Calculated properties

Experiment gives C10H8N2S (P-1) at ambient pressure a volume of 10.49 Å³/atom (120 K, diffraction).
Q: What does rVV10 give for C10H8N2S in P-1 (at 1.5 GPa)?
A: The volume is 9.3 Å³/atom.

Q: What does PET-MAD-S 1.6 (machine-learned potential) give for tetragonal Ba6CaAu in I4/mmm?
A: The energy of formation is -0.06 eV/atom.

Task: estimate the PET-OMat-S (machine-learned potential) result for trigonal KCoGaF6 in P312.
Answer: volume 15.9 Å³/atom

Q: What does DFT-LDA give for orthorhombic MnCo2Zn3 in Cmmm (ε_biax = +1% in the (001) plane)?
A: The net moment is 0.83 μB/atom.

Q: What does B3LYP give for Ba3Sr5Ti8O24 in P4/mmm (+3% biaxial strain in the (110) plane)?
A: The computed smallest direct gap is 3.476 eV.

Q: What does GGA-PBEsol give for Co5PtCu in I4mm?
A: The density is 11.58 g/cm³, the mean distance to the nearest neighbour is 2.453 Å, the lattice constant a is 2.575 Å, the lattice constant c is 23.94 Å and the mean distance from the Pt site to its 12 nearest neighbours is 2.606 Å.

Q: What does PET-OMat-S (machine-learned potential) give for trigonal MgPb3Sn2Te6 in P3m1?
A: The shear modulus (Hill average) is 18.49 GPa, the Young's modulus (Hill average) is 47.92 GPa, the elastic constant C11 is 59.92 GPa, the elastic constant C12 is 24.09 GPa, the elastic constant C13 is 31.96 GPa and the elastic constant C33 is 55.60 GPa.

Q: What does DFT-LDA give for monoclinic Cs2KRbSe6 in Cm (remark: doubtful: it includes the strain energy of another functional's geometry)?
A: The energy of formation is -0.81 eV/atom.

Q: What does r2SCAN+D3(BJ) give for trigonal SnPt3Te8 in P-3m1 (ε_biax = -1% in the (0001) plane)?
A: The strain normal to the (0001) plane is 1.281 %.

Q: What does HISS give for GdPdSn in P-62m (on the lattice of GdPdAl)?
A: The net moment is 2.42 μB/atom.

Q: What does r2SCAN+D3(BJ) give for cubic LaAlSe3 in Pm-3m?
A: The volume is 23.4 Å³/atom.

Task: estimate the HSE06 hybrid DFT result for rhombohedral strontium orthovanadate in R-3m (ε_biax = -1.5% in the (0001) plane) (remark: doubtful).
Answer: hole mass (harmonic mean over directions) 1.926 m_e

Q: What does MS2 give for Lu2S3 in R-3m?
A: The median energy of the optical transitions is 6.024 eV.

Task: estimate the GGA-PBEsol result for orthorhombic MgCoSn2 in Cmcm.
Answer: density of states within about 0.2 eV of the Fermi level 0.397 states/eV per atom

Task: estimate the HSE06+D3 result for monoclinic C14H8Se2 in P2_1/c (at a pressure of 1.5 GPa).
Answer: longest distance from Se to its first shell of neighbours 1.869 Å and change in volume -10.63 %

Task: estimate the WC result for tetragonal Mg2TiPb in P4/mmm.
Answer: volume 20.2 Å³/atom

Task: estimate the PBEsol+DMFT result for trigonal CaMn2Bi2 in P-3m1 (remark: not the ground state).
Answer: largest lasting moment of a d shell in the paramagnet 3.856 μB and largest instantaneous moment of a d shell 3.943 μB

Task: estimate the AM05 result for tetragonal TaRhAl5 in P4/mmm.
Answer: volume 16.0 Å³/atom

Q: What does r2SCAN meta-GGA give for trigonal Cd6Ni2Pt in P-3m1?
A: The density of states within about 0.2 eV of the Fermi level is 0.455 states/eV per atom.

Q: What does WC give for trigonal Pd2AuTe6 in P-31c?
A: The computed band gap is 0.00 eV.

Task: estimate the DFT-LDA result for CuCo2Sn2 in Pmma.
Answer: net moment 0.00 μB/atom

Q: What does HSE06 hybrid DFT give for Sc3InAl2N6 in Amm2?
A: The computed band gap is 1.77 eV.

Task: estimate the SCAN result for tetragonal In2GaPBi2 in I-4m2 (strained +3.6% in shear between [001] and [110]).
Answer: computed band gap 0.00 eV

Task: estimate the PET-OMAD-S (machine-learned potential) result for orthorhombic Sc4SbS2 in Cmcm.
Answer: volume 19.7 Å³/atom

Task: estimate the HSE06 hybrid DFT result for ZrPd5Zn in P4/mmm.
Answer: bulk modulus 145 GPa

Q: What does GW (G₀W₀@PBE) give for cubic CsRbNaYCl6 in F-43m?
A: The computed band gap is 7.69 eV.

Q: What does SevenNet-l3i5 (machine-learned potential) give for LiKPb2Cl6 in R3?
A: The elastic constant C44 is 8.53 GPa, the Poisson's ratio (Hill average) is 0.350, the longitudinal speed of sound in a polycrystal is 2.660 km/s, the transverse speed of sound in a polycrystal is 1.276 km/s and the elastic Debye temperature is 136.6 K.

Task: estimate the PET-OMat-S (machine-learned potential) result for orthorhombic FePt2Mn in Pmmm (remark: not the ground state; without LO-TO splitting).
Answer: top optical phonon 236 cm-1

Task: estimate the PBEsol+SOC result for orthorhombic VRhCoPd in Pmmm (remark: doubtful).
Answer: density of states within about 0.2 eV of the Fermi level 0.689 states/eV per atom, largest spin moment on one atom 1.092 μB and largest orbital moment on one atom, in size 0.053 μB

Q: What does HSE06 hybrid DFT give for orthorhombic Lu3AlO6 in Cmc2_1 (ε_biax = +2.4% in the (100) plane)?
A: The lattice constant a is 8.584 Å, the lattice constant b is 11.13 Å, the lattice constant c is 5.413 Å, the density is 8.318 g/cm³, the mean distance to the nearest neighbour is 1.988 Å and the shortest distance from Lu to its first shell of neighbours is 2.177 Å.

Q: What does GGA-PBEsol give for rhombohedral Zr3TaMo8 in R3m?
A: The density of states within about 0.4 eV of the Fermi level is 0.662 states/eV per atom.

Task: estimate the optB88-vdW result for trigonal Hf3TaBi2As2 in P3m1.
Answer: density of states within about 0.2 eV of the Fermi level 0.376 states/eV per atom